Computed values

PBEsol gives a (100)-oriented surface of zirconium germanate (C2/m, No. 12) (16.9 Å film) a surface formation energy of 0.62 J/m2.
PBE gives a (010)-oriented surface of MgMnS2 (Cm, No. 8) (3.6 Å film) (remark: not the ground state) an ionization potential (IP) of 4.41 eV.
PBE gives a (110)-oriented surface of MoNiSi (F-43m, No. 216) (5.9 Å film) a magnetization M of 0.20 μ_B/atom.
In experiments on the (110) surface of Pt (Fm-3m), the work function is 5.53 eV (single crystal, (110) face, from a critical review of measurements). PBE predicts that a (110)-oriented surface of platinum (Fm-3m, No. 225) (12.6 Å film) has a work function of 5.34 eV.
PBEsol gives a sheet of SnPbPt2S3Se5 (remark: doubtful) an electron affinity of 5.22 eV.
r2SCAN predicts that a neutral Si-on-C antisite (next to 1 Ge and 3 Si) in GeSiC (P3m1) (24-atom cell) has a density of states within about 0.4 eV of the Fermi energy of 0.184 states/eV per atom.
HSEsol gives a (101)-oriented surface of ordered Sr0.5Ba0.5H2 (P4/mmm, No. 123) (10.6 Å film) an electron affinity of 2.49 eV.
r2SCAN gives CsRb3Au7Sn2 (R3m, No. 160) a volume per atom of 30.8 Å3/atom.
MACE-MPA-0 (machine-learned potential) predicts that As substituting for P (next to 4 Si) in CuSi2P3 (P3m1) (1 in 12) has a ΔE_sub of 0.11 eV.
vdW-DF-cx gives Ta3Nb2VN6 (P-6, No. 174) (remark: doubtful: it includes the strain energy of another functional's geometry) an alloy formation enthalpy from the P-6 parent compounds TaNbN2 and TaVN2 of 10.44 meV atom⁻¹.
LDA gives CsKSe3 (Cmc2_1, No. 36) an alloy formation enthalpy from the Cmc21 parent compounds Cs2Se3 and K2Se3 of 7.746 meV atom⁻¹ and a directional harmonic mean hole mass ⟨1/mh*⟩⁻¹ of 2.199 m_e.
Experiment gives GeO2 (phase not stated) a density of 4.28 g/cm³. PBE gives α-PbO2-type germania (Pbcn, No. 60) a lattice constant a of 4.369 Å, a b-axis lattice constant of 5.402 Å, a unit-cell edge length c of 4.835 Å, a density of 6.090 g/cm^3, a mean nearest-neighbor separation of 1.896 Å and a shortest interatomic distance of 1.896 Å.
PBE predicts that a neutral Al vacancy defect (Vac_Al) in InAlO3 (R3c, No. 161) (40-atom cell) has a mean radial displacement of the defect's first coordination shell (positive outward) of 0.196 Å and a maximum host-atom displacement of 0.295 Å.
LAK gives an ultrathin sheet of ordered GaTe0.5Se0.5 (remark: doubtful: it includes the strain energy of another functional's geometry) a mixing energy relative to isostructural GaSe and GaTe sheets of 10.65 meV atom⁻¹.
PBE+D3(BJ) predicts that a (10-10)-oriented surface of ordered Ge0.75Sn0.25 (P-3m1, No. 164) (14.4 Å film, hydrogen-capped) (remark: doubtful: it includes the strain energy of another functional's geometry) has a surface energy referenced to the bulk and molecular H2 of 0.483 J/m2.
PBE predicts that K3S2O (P3, No. 143) has a volume per atom of 27.2 Å3/atom.
PBEsol gives a (11-20)-oriented surface of InAlS3 (R3c, No. 161) (12.6 Å film) a mean nearest-neighbor separation of 2.386 Å, a z_max − z_min of the slab's atomic positions of 12.23 Å and a shortest interatomic distance of 2.238 Å.
r2SCAN+D3(BJ) predicts that an ultrathin sheet of MoSSe (Cm, No. 8) (1 layer) has an electron affinity of 4.11 eV.
In experiments on Ga2O3 (C2/m), the electron affinity is 4 eV. HSE06@PBE predicts that the (0001) surface of alpha-Ga2O3 (R-3c) (4.5 Å film) has an electron affinity of 3.34 eV.
In the lab, Mg0.25Zn0.75O (alloy, wurtzite, P63mc) shows a band gap of 3.8 eV (film, 300 K, optical absorption). LDA gives ordered Mg0.25Zn0.75O (Pm, No. 6) a computed widest band gap in the vicinity of the Fermi level of 1.278 eV and a computed energy separation between the highest filled and lowest empty states of 1.278 eV.
PBE gives a (111)-oriented surface of tin (Fm-3m, No. 225) (13.7 Å film) a density of states within about 0.2 eV of the Fermi energy of 0.530 states/eV per atom.
EAM (force field) predicts that CoPtNi (Imm2, No. 44) has a volume per atom of 12.0 Å3/atom.
PET-OMat-S (machine-learned potential) gives a neutral C vacancy defect (Vac_C) in TaNbCN (R3m, No. 160) (28-atom cell, from the pure elements) a formation enthalpy of 0.86 eV.
rev-vdW-DF2 predicts that GeSb2Se4 (R3m, No. 160) has a volume per atom of 26.0 Å3/atom.